First-principles data

| Formula | Space group | System | Method | Remark | Result | expt. |
|---|---|---|---|---|---|---|
| Pb₂SnTiO₆ | I4/m | (100) slab, slab thickness = 8.5 Å | LAK | - | ionisation energy 6.1 eV | - |
| NbVN₂ | P3m1 | (112̄0) slab, slab thickness = 4.6 Å | DFT (PBE) | - | calculated electronic band gap 0.0 eV | - |
| Al₂O₃ | P3₁21 | - | DFT (PBEsol) | - | calculated direct gap E_g,dir 3.573 eV | Al2O3 (corundum, R-3c): band gap 9.1 eV (300 K, normal-incidence specular reflectance) |
| rock-salt TiN | Fm3̄m | (001) slab, slab thickness = 14.9 Å | PW91 | doubtful: it includes the strain energy of another functional's geometry | E_surf 1.3 J/m² | - |
| tetragonal WSi₂ | - | (001) slab, slab thickness = 7.8 Å | revPBE | doubtful: it includes the strain energy of another functional's geometry | E_surf 2.4 J/m² | - |
| Mn₂TiSnO₆ | R3 | Bi dopant on a Ti site, 1/4 substitution | DFT (PBE) | - | cell parameter a 5.350 Å; lattice parameter c 14.52 Å; ⟨d_NN⟩ (dopant site, 6-fold coordination) 2.339 Å; ΔV/V (per-atom volumes) 2.844 % | - |
| AlB₃N₃P | Cm | (010) slab, slab thickness = 7.0 Å | DFT (PBE) | doubtful: it includes the strain energy of another functional's geometry | E_surf 1.0 J/m² | - |
| Hf₂Ti₄SiGeO₁₆ | I222 | - | DFT (PBEsol) | - | ΔH_mix relative to HfTi₂GeO₈ (C222) and HfTi₂SiO₈ (C222) -0.290 meV per atom | - |
| Ge₃Si₁₁ | Cm | neutral Si vacancy (site 10 of 11), 56-atom supercell, Ge-rich conditions | r²SCAN+rVV10 | doubtful: it includes the strain energy of another functional's geometry | ΔE_f 3.9 eV | - |
| NbIrGe | Pnma | (010) slab, slab thickness = 7.8 Å | revPBE | - | calculated electronic band gap 0.0 eV | - |
| marcasite-type RuSb₂ | - | - | DFT (r2SCAN) | - | ΔE_f -0.3 eV/atom | formation enthalpy -50.4 kJ/mol (give or take 0.016, by direct synthesis calorimetry) |
| Mg2GeSiO6 | R3 | Al substituting for Si, 1 in 4 | DFT (PBE) | - | net spin magnetisation per cell 0.999 Bohr magnetons; largest on-site spin moment 0.061 Bohr magnetons | - |